With r2SCAN, we obtain for AuInO (space group Cmme, orthorhombic) a length of lattice vector a of 6.159 Å, a b-axis lattice constant of 8.423 Å, a cell parameter along the c axis of 4.714 Å, a ρ_calc of 8.902 g/cc, an average nearest-neighbour interatomic distance of 2.133 Å and a min. In–1NN distance of 2.349 Å.
Calculations on Th2Cu (space group I4/mcm) with r2SCAN yield a length of lattice vector a of 7.316 Å, a cell parameter along the c axis of 5.709 Å, a ρ_calc of 11.47 g/cc and an average nearest-neighbour interatomic distance of 3.015 Å. In experiments on Th2Cu (I4/mcm), a = 7.28, c = 5.75 Å (C16).
With r2SCAN, we obtain for Ti2HfSrBa2O9 (space group Cmmm, orthorhombic) ((001) biaxial strain, ε = -2%) a length of lattice vector a of 5.583 Å, a b-axis lattice constant of 16.72 Å, a cell parameter along the c axis of 4.097 Å, a ρ_calc of 6.779 g/cc, an average nearest-neighbour interatomic distance of 2.124 Å and a min. Sr–1NN distance of 2.764 Å.
With PBEsol, we obtain for w-boron nitride (space group P63mc, hexagonal) (uniaxial [0001] strain of +3%) a length of lattice vector a of 2.539 Å, a cell parameter along the c axis of 4.331 Å, a ρ_calc of 3.409 g/cc, an average nearest-neighbour interatomic distance of 1.562 Å, a min. N–1NN distance of 1.562 Å and a largest N–ligand distance in the first coordination shell of 1.624 Å. When unstrained BN (w-BN, P63mc) is measured, a = 2.55, c = 4.213 Å (298 K, X-ray structural analysis). When unstrained BN (w-BN, wurtzite-like, P63mc) is measured, the density is 3.49 g/cm³.
Calculations on ZrWMo (space group Imma) (+1% biaxial strain in the (001) plane) with PBEsol yield a length of lattice vector a of 5.371 Å, a b-axis lattice constant of 5.418 Å, a cell parameter along the c axis of 7.468 Å, a ρ_calc of 11.34 g/cc, an average nearest-neighbour interatomic distance of 2.814 Å and a min. Mo–1NN distance of 2.669 Å.
With PBEsol, we obtain for alpha-cesium antimony chloride (space group P321, trigonal) (8 GPa) a length of lattice vector a of 6.842 Å, a cell parameter along the c axis of 8.564 Å, a ρ_calc of 4.597 g/cc, an average nearest-neighbour interatomic distance of 2.703 Å, a min. Cl–1NN distance of 2.460 Å and a largest Cl–ligand distance in the first coordination shell of 2.627 Å. In the lab, Cs3Sb2Cl9 (P321) at ambient pressure shows a = 7.633, c = 9.345 Å (diffraction).
With PBE, we obtain for Al2BiLuO6 (space group P4/mmm, tetragonal) a length of lattice vector a of 5.289 Å, a cell parameter along the c axis of 3.728 Å, a ρ_calc of 8.502 g/cc, an average nearest-neighbour interatomic distance of 2.019 Å, a min. O–1NN distance of 1.864 Å and a largest O–ligand distance in the first coordination shell of 1.871 Å.
With PBEsol, we obtain for ordered YSc0.5In0.5N2 (space group R3m, rhombohedral) ((0001) biaxial strain, ε = -1.5%) a length of lattice vector a of 3.302 Å, a cell parameter along the c axis of 32.50 Å, a ρ_calc of 6.389 g/cc, an average nearest-neighbour interatomic distance of 2.318 Å, a min. In–1NN distance of 2.321 Å and a largest In–ligand distance in the first coordination shell of 2.348 Å.
Calculations on GaIn2Sb3 (space group P3m1, trigonal) with PBE yield a length of lattice vector a of 4.600 Å, a cell parameter along the c axis of 11.25 Å, a ρ_calc of 5.352 g/cc and an average nearest-neighbour interatomic distance of 2.783 Å.
With PBE, we obtain for Ni2PtCoSi4 (space group Pm, monoclinic) (uniaxial [100] strain of -0.8%) a length of lattice vector a of 5.194 Å, a b-axis lattice constant of 3.402 Å, a cell parameter along the c axis of 5.824 Å, a ρ_calc of 7.805 g/cc, an average nearest-neighbour interatomic distance of 2.311 Å and a min. Pt–1NN distance of 2.370 Å.
With r2SCAN, we obtain for YLa (space group P3m1, trigonal) a length of lattice vector a of 3.698 Å, a cell parameter along the c axis of 11.88 Å, a ρ_calc of 5.379 g/cc, an average nearest-neighbour interatomic distance of 3.616 Å, a min. Y–1NN distance of 3.563 Å and a largest Y–ligand distance in the first coordination shell of 3.699 Å.
Calculations on TiLaNO2 (space group Pmma, orthorhombic) (15 GPa) with r2SCAN yield a length of lattice vector a of 5.494 Å, a b-axis lattice constant of 3.787 Å, a cell parameter along the c axis of 5.539 Å, a ρ_calc of 6.710 g/cc, an average nearest-neighbour interatomic distance of 2.049 Å and a min. O–1NN distance of 1.910 Å.